| formula | symmetry | system | theory | remark | result | experimental value |
|---|---|---|---|---|---|---|
| indium monoselenide | - | freestanding sheet, uniaxially strained by +0.8% along a shortest lattice vector | PBEsol+D3(BJ) | - | electron affinity 4.21 eV | - |
| RhMgIn3 | Pm-3m | - | PBEsol | - | formation energy -0.02 eV per atom | - |
| Au3Ta2 | No. 139 | under uniaxial strain of +2% in the [100] direction | r2SCAN | doubtful | energy relative to the unstrained cell 4.771 meV/atom | - |
| Ag2CdSe3SiTe | No. 8 | P = 1.5 GPa | PBEsol | - | volume 25.5 Å³ per atom | - |
| Co4HfIn4Ni4Zr3 | No. 215 | - | HSE06 | doubtful: it includes the strain energy of another functional's geometry | formation energy -0.54 eV per atom | - |
| Se3Sn2Sr | No. 71 | under uniaxial strain of +1.2% in the [010] direction | PBEsol | - | theoretical smallest direct gap 0.700 eV | - |
| ordered Ta0.2Nb0.8Ru | No. 10 | - | r2SCAN | - | density of states within about 0.2 eV of the Fermi level 0.624 states/eV per atom | - |
| As4Ge2HgMg | No. 82 | - | GAM | - | volume 27.0 Å³ per atom | - |
| Mo2Ir3Au3 | Pmmn | - | PBEsol | - | volume 15.4 Å³ per atom | - |
| HfZrTaSe6 | Cm | on the lattice of HfZrTaS6 | v2-sregTM | - | density of states within about 0.2 eV of the Fermi level 0.301 states/eV per atom | - |
| C4H3Cl2NS | No. 14 | P = 3 GPa | r2SCAN+D3(BJ) | - | longest distance from N to its first shell of neighbours 1.365 Å; change in volume -14.61 % | - |
| CoMn3Ta2 | No. 166 | - | PBEsol | - | volume 12.5 Å³ per atom | - |
| Ba2YNbO6 | Fm-3m | -0.5% uniaxial strain along [111] | PBEsol | - | volume 14.8 Å³ per atom | unstrained Ba2YNbO6 (Fm-3m): volume = 14.99 Å³/atom (diffraction) |
| 2H-niobium disulfide | - | uniaxially strained by +2% along [11-20], zero transverse strain | GFN1-xTB (tight binding) | - | theoretical band gap 0.00 eV | unstrained NbS2 (2H, P63/mmc): band gap = 0 eV (a metal, no gap) |
| F6OsPb | No. 166 | - | SCAN+rVV10 | - | net magnetic moment 0.25 μB per atom | - |
| NSiZr3 | No. 63 | - | PET-OMat-S (machine-learned potential) | - | volume 16.6 Å³ per atom | - |
| N3NbTaV | No. 156 | - | r2SCAN | - | density 10.08 g/cm³; mean distance to the nearest neighbour 2.139 Å; lattice constant a 3.055 Å; lattice constant c 7.480 Å; mean distance from the V site to its 6 nearest neighbours 2.103 Å | - |
| AgF3Li2 | No. 164 | - | HSE06 | - | onset of strong absorption (10 per μm) 5.610 eV; reflectance at 589 nm 4.798 %; refractive index at 589 nm 1.561; extinction coefficient at 589 nm 0.000; refractive index at 193 nm 1.752; extinction coefficient at 193 nm 0.415 | - |
| Ni4Pd5 | No. 12 | - | PBEsol | doubtful | net magnetic moment 0.50 μB per atom | - |
| OSc3Zn | No. 63 | - | MACE-MPA-0 (machine-learned potential) | - | volume 16.9 Å³ per atom | - |
| Cu2Se5Sr2Zr | No. 12 | under uniaxial strain of -1.5% in the [010] direction | PBEsol | - | theoretical band gap 0.00 eV | - |
| Mg2O6TiZr | No. 146 | - | SevenNet-0 (machine-learned potential) | - | volume 11.2 Å³ per atom | - |
| AuCo2CuPt4 | No. 99 | - | r2SCAN | - | volume 14.2 Å³ per atom | - |
| MgSe4TeZn4 | No. 160 | using the CdZn4Se4Te cell parameters | r2SCAN | - | hole mass (harmonic mean over directions) 0.453 m_e | - |